Simulation summary

Compound	Symmetry	System	Method	Remark	Result	measured
cubic cadmium(II) selenide	F-43m, no. 216	-	rVV10	-	isotropic shear modulus 13.1 GPa; isotropic Young's modulus 36.0 GPa; isotropic Poisson's ratio 0.370; elastic constant C11 55.9 GPa; elastic constant C12 41.4 GPa; elastic constant C13 41.4 GPa	CdSe (F-43m): Young's modulus = 53 GPa (film, on GaSb (211)B substrate, nanoindentation); CdSe (P63mc): shear modulus = 15.3 GPa, Poisson's ratio = 0.38 (polycrystal, 295 K, from pulse-echo speeds of sound)
CoPS3 (cobalt thiophosphate)	C2/m, no. 12	-	r2SCAN+D3	D3 may have made this false; in its own antiferromagnetic order	magnetic moment 0.00 μB per atom	-
Ca2Ge (dicalcium germanide)	Pnma, no. 62	single point on the r2SCAN geometry	GLLB-SC	-	theoretical band gap 1.03 eV	-
Ag5IO6 (pentasilver orthoperiodate)	R-3c, no. 167	-	LAK	-	theoretical band gap 0.41 eV	band gap = 1.4 eV (optical)